Simulation summary

PBE predicts that Na4SeSO8 (space group F222) has an aggregate shear-wave velocity V_S of 2.695 km/s and a θ_D from the mean sound velocity of 371.3 K.
PBEsol predicts that InGaAsN (space group #25) has a mass density of 6.118 g cm⁻³, a mean NN distance of 2.163 Å, a mean N–neighbor distance (4 nearest neighbors) of 2.112 Å and a mean As–neighbor distance (4 nearest neighbors) of 2.534 Å.
PBE+D3(BJ) predicts that TaNbW2Se7Te (space group #8) has a mass density of 8.698 g cm⁻³, a mean NN distance of 2.565 Å, a lattice constant a of 26.14 Å, a unit-cell parameter b of 3.383 Å, a unit-cell parameter c of 5.857 Å and a ∠(a, c) of the conventional cell of 102.9 degrees.
PBE+D3(BJ) predicts that a free-standing 2D crystal of SnSSe (space group #12) (2 layers) has a cleavage energy of 0.35 J m-2.
PBE predicts that CrSe (space group P63/mmc) (remark: not the ground state) has a density of states within about 0.4 eV of the Fermi energy of 0.604 states/eV per atom, a spin polarisation near the Fermi level of 38.73 % and a largest local spin magnetic moment μ_spin of 3.778 μ_B. In experiments on CrSe (P63/mmc), the ordered moment is 2.9 μB (powder, for Cr, in the basal plane, neutron diffraction).
r2SCAN gives IrNiGaBi (100) (space group #31) (5.9 Å film) a surface energy per unit area of 1.12 J m-2.
PBEsol gives tetragonal strontium molybdate (001) (12.2 Å film) (remark: doubtful: it includes the strain energy of another functional's geometry) a surface energy per unit area of 0.47 J m-2.
PBEsol predicts that Pb2CdS2Se (10-10) (space group #164) (7.1 Å film) has an EA of 4.02 eV.